NiTc2O8 in C2/m
functional: HSE06
calculated band gap: 3.98 eV

NaVTe2 in C2/m
functional: HSE06
calculated band gap: 0.00 eV

monoclinic C16H11NOS in Cc
functional: HSE06
calculated band gap: 3.15 eV

Cs3Nd2BiSe6 in C2/m
functional: HSE06
remark: 4f levels left out
calculated band gap: 2.93 eV

monoclinic BaNi(PO4)2 in C2/m
functional: HSE06
calculated band gap: 2.15 eV

tetragonal MnSnRuO6 in P42nm
functional: HSE06
calculated band gap: 1.42 eV

orthorhombic SrNi5Ge3 in Cmcm
functional: HSE06
calculated band gap: 0.00 eV

cubic LiTl2AlF6 in Fm-3m
functional: r2SCAN
calculated band gap: 4.87 eV

monoclinic AuBO3 in P21/c
functional: HSE06
calculated band gap: 2.69 eV

trigonal CaBi2O6 in P-31m
functional: HSE06
calculated band gap: 2.63 eV

CsAg2YBr6 in R3
functional: HSE06
calculated band gap: 3.19 eV

TiS3 in Cmcm
functional: HSE06
calculated band gap: 1.00 eV
experiment: TiS3 (P21/m): band gap 1.0 eV

hexagonal Sr6PtSb2 in P-62m
functional: r²SCAN+rVV10
calculated band gap: 0.00 eV

CuInZrSe2S in Cmcm
functional: r2SCAN
calculated band gap: 0.42 eV

trigonal YAg3Se3 in P-31m
functional: HSE06
calculated band gap: 1.54 eV

orthorhombic LaRhGe2 in Immm
functional: r2SCAN
calculated band gap: 0.00 eV

tetragonal Sr2RhAgN in P4/mmm
functional: r2SCAN
calculated band gap: 0.00 eV

tetragonal RhGeRuO6 in P42nm
functional: HSE06
calculated band gap: 1.13 eV

tetragonal Ta3RhPt2 in P4/mmm
functional: r2SCAN
calculated band gap: 0.00 eV

rhombohedral Rb3Pm3PaS8 in R-3m
functional: r²SCAN+rVV10
remark: 4f levels left out
calculated band gap: 0.41 eV

monoclinic Cu2ZrTeSeS in C2/m
functional: r2SCAN
calculated band gap: 0.33 eV

TbSeI in Pmmn
functional: HSE06
remark: 4f levels left out
calculated band gap: 3.00 eV

NiTcF6 in R-3
functional: HSE06
calculated band gap: 4.23 eV

triclinic MgNi4CoO8 in P-1
functional: HSE06
calculated band gap: 2.13 eV

manganotantalite (MnTa2O6)
functional: HSE06
calculated band gap: 3.21 eV

tetragonal La2ZrN2Te2 in I4/mmm
functional: HSE06
calculated band gap: 1.07 eV

monoclinic BiSI in P21/m
functional: HSE06
calculated band gap: 2.13 eV
experiment: BiSI (Pnma): optical gap 1.56 eV (light polarised E parallel to c)

CsCdAuTe2 in Cmme
functional: HSE06
calculated band gap: 2.57 eV

CaPu2I6 in C2/m
functional: HSE06
calculated band gap: 0.82 eV

RbLiB2Cl8 in R-3
functional: HSE06
calculated band gap: 7.64 eV

Al8SbAs7 in F-43m
functional: HSE06
calculated band gap: 1.65 eV

monoclinic La2MgRhO6 in P21/c
functional: HSE06
calculated band gap: 1.50 eV